Computed values

Li5ScCl8 in Cmmm
functional: HSE
calculated Eg: 5.54 eV

ordered In0.75Ga0.25P in P-43m
functional: G₀W₀@HSE06
minimum direct energy gap Eg from HSE06-based G₀W₀: 1.83 eV
excess of the smallest direct quasiparticle bandgap over the fundamental one in one-shot GW from HSE06: 0.00 eV
expt.: In0.75Ga0.25P (P63mc): band gap = 1.6 eV (nanostructure, 10 K, photoluminescence assigned to band-to-band emission)

Cr3S4-type FeTi2S4 in C2/m
functional: r²SCAN
net magnetic moment μ: 0.31 Bohr magnetons per atom

Ra2CoNi4Ge4 in C2/m
functional: r²SCAN
formation enthalpy: -0.37 eV atom⁻¹